Calculated properties

compound; space group; case; method; remark; result; experimental value
Al2Au2Sr(100) slab; P4/nmm; 8.9-Å-thick slab; HSE; -; work function 3.70 eV; -
AlAs2B2P; Imm2; -; r²SCAN; -; formation energy -0.22 eV per atom; -
Ga3Ge2Mg3Pt(10-10) slab; P-62m; 17.5-Å-thick slab; r²SCAN; -; "mean distance to the nearest neighbour 2.612 Å; distance between the film's outermost nuclei 16.03 Å; shortest distance between two atoms 2.518 Å"; -
SrCa2Zn2Si2; R-3m; -; MACE-MPA-0 (machine-learned potential); -; "shear modulus (Hill average) 24.21 GPa; Young's modulus (Hill average) 59.67 GPa; elastic constant C11 95.82 GPa; elastic constant C12 20.34 GPa; elastic constant C13 16.37 GPa; elastic constant C33 51.62 GPa"; -
GeSiTi4(101) slab; P4/mcc; 5.8-Å-thick slab; N12; -; density of states within about 0.2 eV of the Fermi level 1.174 states/eV per atom; -
As2BiSb3Y6; P-1; -; r²SCAN; -; density of states within about 0.4 eV of the Fermi level 0.113 states/eV per atom; -
BiKS2(10-10) slab; P-3m1; 14.0-Å-thick slab; HSE; -; calculated smallest direct gap 2.414 eV; bulk BiKS2 (alloy, Fm-3m): band gap = 1.23 eV (diffuse reflectance)
Ag3Mg4Pd2; P-3m1; -; MACE-MPA-0 (machine-learned potential); -; bulk modulus 70 GPa; -
AlB2-type B2Mg(10-11) slab; P6/mmm; 6.3-Å-thick slab; SevenNet-l3i5 (machine-learned potential); -; surface energy 1.64 J/m²; -
C4Zr5; R-3m; -; GGA-PBEsol; without LO-TO splitting; highest zone-center phonon frequency 630 cm⁻¹; -
Co6NbTi; Fm-3m; substitutional Hf impurity at the Ti site, 1-in-4 replacement; r2SCAN-L; doubtful: it includes the strain energy of another functional's geometry; substitution energy 0.14 eV; -
As4BeMgSn2; I-4; -; r2SCAN+D3(BJ); -; volume 24.4 Å³ per atom; -
Bi2CaSn2(001) slab; Cmcm; 6.9-Å-thick slab; HSE; -; density of states within about 0.2 eV of the Fermi level 0.435 states/eV per atom; -
Fe3Mn4Ni5; Cm; substitutional Al impurity at the Ni site (site 5 of 5), 1-in-15 replacement; r²SCAN; not the ground state; substitution energy -0.32 eV; -
In2O8SnTe(010) slab; Cmmm; 7.0-Å-thick slab; HSE; -; calculated band gap 3.09 eV; -
CuGa4Pd3Y2; P-4m2; neutral Pd vacancy (4-fold site), supercell size: 30 atoms, reference: pure elements; r²SCAN; -; formation energy 1.48 eV; -